Crystal  Symmetry  System  experiment  Theory  Result
MnFeAs  P-62m  -  a = 6.263, c = 3.544 Å (diffraction)  PBE  a-axis lattice constant 6.365 angstrom; c lattice constant 3.336 angstrom; density ρ 7.903 g/cm^3; mean distance to the closest neighbouring atom 2.425 angstrom
NiCu  C2/m  +2.4% uniaxial strain along [010]  -  LDA  a-axis lattice constant 8.107 angstrom; unit-cell parameter b 2.513 angstrom; c lattice constant 4.210 angstrom; density ρ 9.647 g/cm^3; mean distance to the closest neighbouring atom 2.418 angstrom; min. Ni–1NN distance 2.405 angstrom
TaSiAs  P4/nmm  +1% biaxial strain in the (001) plane  unstrained TaSiAs (P4/nmm): a = 3.499, c = 7.857 Å (diffraction)  PBEsol  a-axis lattice constant 3.516 angstrom; c lattice constant 7.817 angstrom; density ρ 9.757 g/cm^3; mean distance to the closest neighbouring atom 2.614 angstrom; min. Ta–1NN distance 2.660 angstrom; longest Ta bond length in the first coordination shell 2.783 angstrom
InTaO4  Cmmm  -1% biaxial strain in the (100) plane  -  PBE  a-axis lattice constant 6.859 angstrom; unit-cell parameter b 7.026 angstrom; c lattice constant 3.134 angstrom; density ρ 7.910 g/cm^3; mean distance to the closest neighbouring atom 2.018 angstrom; min. In–1NN distance 2.138 angstrom
B2 YZn  Pm-3m  -  a = 3.577 Å  PBE  a-axis lattice constant 3.580 angstrom; density ρ 5.586 g/cm^3; mean distance to the closest neighbouring atom 3.100 angstrom
RbCdCoF5  Imma  -  -  PBE+U  a-axis lattice constant 6.413 angstrom; unit-cell parameter b 7.711 angstrom; c lattice constant 11.54 angstrom
Dy2CrSbO7  Imma  -  -  PBE+U  a-axis lattice constant 7.250 angstrom; unit-cell parameter b 7.333 angstrom; c lattice constant 10.26 angstrom
Sn4S5SeTe2  Cm  +4.5% biaxial strain in the (010) plane  -  PBEsol  a-axis lattice constant 13.82 angstrom; unit-cell parameter b 7.181 angstrom; c lattice constant 8.171 angstrom; density ρ 4.874 g/cm^3; mean distance to the closest neighbouring atom 2.648 angstrom; min. Se–1NN distance 2.682 angstrom